Computed values

Crystal, Space group, Method, Remark, Calculated energy band gap [eV], lab value
MgV2O6, Pnma, HSE06 hybrid DFT, -, 3.48, -
BaSiTeO6, "P312, trigonal", HSE06 hybrid DFT, -, 5.40, -
Ge38Sb7NI8, "R3, rhombohedral", HSEsol, -, 1.41, -
SnGa24Si7C8N24, "Cm, monoclinic", r²SCANh, -, 3.56, -
SnCu6Y18Si5S42, "R3, rhombohedral", r²SCANh, -, 2.78, -
FeCu2SiSe4, "I-42m, tetragonal", HSE06 hybrid DFT, -, 2.06, -
NaSbI4, "P2/c, monoclinic", G0W0 with spin-orbit coupling, -, 2.98, -
NaV3O7, Pmmn, HSE06 hybrid DFT, -, 1.56, -
TaRbB2O6, "Pmn2_1, orthorhombic", HSE06 hybrid DFT, -, 5.16, -
Nb5GaSb2, I4/mcm, r2SCAN meta-GGA, -, 0.00, -
ZnSrBaTeO6, "F-43m, cubic", HSE06 hybrid DFT, -, 2.94, -
Sc3GaN, Pm-3m, r2SCAN meta-GGA, -, 0.00, -
Er2NiCu, Amm2, r2SCAN meta-GGA, 4f levels left out, 0.00, -
sulvanite-type TaCu3Se4, -, HSE06 hybrid DFT, -, 2.48, "band gap 2.36 eV (powder, optical measurement)"
Zn3K2Se4, "Ibam, orthorhombic", DD-RSH-CAM with spin-orbit coupling, -, 3.74, "Zn3K2Se4 (P2/c): band gap 2.97 eV (powder, diffuse reflectance)"
In3AuO6, "P-1, triclinic", HSE06 hybrid DFT, -, 2.58, -